Co5Ga2As (Pbam) | r2SCAN | volume 11.6 Å³/atom
Ni2 Rb1 S3 (R-3m) | r2SCAN | volume 21.3 Å³/atom
Sc1 Ti2 Zn6 (P6/mmm) | r2SCAN | volume 15.6 Å³/atom
Al1 Pt1 Y4 Zn2 (R-3m) | r2SCAN | volume 22.4 Å³/atom
BaLaTe4 (C2/m) | r²SCAN+rVV10 | volume 36.0 Å³/atom
Ga3 Ir1 Sc6 (P2_1/m) | r2SCAN | volume 19.3 Å³/atom
Na2Ta4O11 (R-3c) | r2SCAN | volume 12.0 Å³/atom [measured: volume = 11.99 Å³/atom (diffraction)]
Ba1 O8 Th1 V2 (P-3m1) | r2SCAN | volume 18.4 Å³/atom
Bi6SnO12 (R-3) | r2SCAN | volume 15.1 Å³/atom
LaPtSnH2 (P63/mmc) | r2SCAN | volume 16.1 Å³/atom
K2 La1 Pm1 Te4 (P2/m) | r²SCAN+rVV10 | volume 37.4 Å³/atom
Cr1 Cs1 F6 Ti1 (C2) | r²SCAN+U | volume 16.8 Å³/atom
Ca2YFe4SbO12 (P-1) | r²SCAN+U | volume 12.3 Å³/atom
A-type Lu2O3 | r2SCAN | volume 12.7 Å³/atom [measured: Lu2O3 (I213): volume = 14.02 Å³/atom (diffraction)]
Ba1 Cu1 Ga2 Zn1 (I-4m2) | r2SCAN | volume 21.3 Å³/atom
H2 I2 O3 Pb3 (C2/m) | r2SCAN | volume 24.3 Å³/atom